MACE-MPA-0 (machine-learned potential) gives Li6ZnCl8 [Fm-3m] a G_VRH of 17.51 GPa, a Hill-averaged Young's modulus of 44.39 GPa, a C11 of 49.36 GPa, a C12 of 23.05 GPa, a C44 of 21.21 GPa and a ν_VRH of 0.268.

non-SCC DFTB (tight binding) gives SiO2 (silicon dioxide) [No. 74] (+0.8% equibiaxial strain in (100)) a lowest zone-center optical phonon frequency (negative if imaginary) of -65.82 cm-1.

PW91 predicts that InAlN2 [No. 187] has a computed direct gap E_g,dir of 1.484 eV. In experiments on Al0.5In0.5N (alloy, wurtzite, P63mc), the optical gap is 2.56 eV (film, sputtered on sapphire, degenerate n-type 10^20-10^21 cm-3, Burstein-Moss shifted).

rev-vdW-DF2 predicts that MoZrSe4 [No. 187] (-1% equibiaxial strain in (0001)) has a lowest zone-center optical phonon frequency (negative if imaginary) of 20.19 cm-1.

GGA-PBE gives PtFe [No. 187] (remark: doubtful: it includes the strain energy of another functional's geometry) an enthalpy of formation of -0.09 eV per atom. In experiments on PtFe (P4/mmm), the formation enthalpy is -45.9 kJ/mol (give or take 0.02).

SCAN predicts that α-sodium cobalt oxide (P = 10 GPa) has a volume of 8.8 Å3/atom.

PBE+U predicts that MgZnCr2O6 [No. 146] has a unit-cell parameter a of 5.049 Å and a lattice constant c of 13.97 Å.

HSE predicts that SnHfSe4 [Cmmm] has a computed bandgap of 0.00 eV.

HSE gives GeSiC2 [No. 156] (ε_biax = +3.6% in the (11-20) plane, all other strains zero) a computed bandgap of 2.82 eV.

PBE+D3 gives rock-salt MgS [Fm-3m] (remark: without LO-TO splitting) an ω_max(Γ) of 238 cm-1. As measured, MgS (Fm-3m) has a highest zone-centre phonon of 240 cm⁻¹ (infrared spectroscopy).

PET-OMAD-S (machine-learned potential) gives Mg2HgSeTe2 [No. 119] (lattice parameters set to Cd2HgSeTe2 values) (remark: without LO-TO splitting) an ω_max(Γ) of 266 cm-1.

GGA-PBE gives a sheet of SnSb2S2Te2 (remark: doubtful: the k-points may have missed a band edge, or a crossing of bands) an E_vac − E_VBM of 5.14 eV.

revPBE gives Ta (tantalum metal) [No. 229] a volume of 18.5 Å3/atom. In experiments on it, the volume is 18.06 Å³/atom (diffraction).

LDA+SOC gives zincblende cadmium(II) sulfide [No. 216] an orientationally averaged effective hole mass (harmonic average) of 0.245 m_0. Measurements on CdS (wurtzite, zincblende) find a hole mass of 0.8 m_e (300 K).

HSE06@PBE predicts that Ge3SiO8 [Cmmm] (+1.5% biaxial strain in the (001) plane) has a computed direct gap E_g,dir of 4.106 eV.

GGA-PBE gives a sheet of FeSe (-0.8% biaxial strain in its plane) (remark: doubtful) an electron work function of 4.32 eV.

HSE06@PBE gives SiGe5N8 [No. 6] (uniaxially strained by +0.75% along [001]) a computed bandgap of 3.99 eV.

GGA-PBE predicts that TiSiC2 [No. 186] (remark: doubtful) has an average high-frequency dielectric constant of 12.76 and a polarization-averaged long-wavelength refractive index of 3.573.

r2SCAN+rVV10 gives Cr2OTeI2 [No. 25] a volume of 25.5 Å3/atom.

r²SCAN predicts that BaSrHfTiO6 [F-43m] (remark: doubtful) has an orientationally averaged effective hole mass (harmonic average) of 1.214 m_0.

GGA-PBEsol gives Zn3TeO6 (zinc orthotellurate) [No. 146] (ε_biax = -3.6% in the (0001) plane, all other strains zero) an orientationally averaged effective hole mass (harmonic average) of 1.708 m_0 and an average of the two in-plane principal stresses (tension taken as positive) of -18.62 GPa.

GGA-PBEsol predicts that In3PAs2 [No. 44] has a crystal density of 5.331 g cm⁻³, an average nearest-neighbour interatomic distance of 2.579 Å, a unit-cell parameter a of 4.256 Å, a unit cell dimension b of 12.77 Å, a lattice constant c of 6.018 Å and an average nearest-neighbor distance at the 4-coordinate In site of 2.607 Å.

rev-vdW-DF2 gives Sn8C7Ge [No. 156] (ε_biax = +1.6% in the (0001) plane, all other strains zero) an average DOS within approximately ±0.4 eV of the Fermi level of 0.127 states/eV per atom and an average of the two in-plane principal stresses (tension taken as positive) of 3.814 GPa.

GGA-PBEsol predicts that BaPbZrNbO6 [No. 129] has an average DOS within approximately ±0.4 eV of the Fermi level of 0.276 states/eV per atom and an energy relative to the F-43m ordering of 3.055 meV/atom.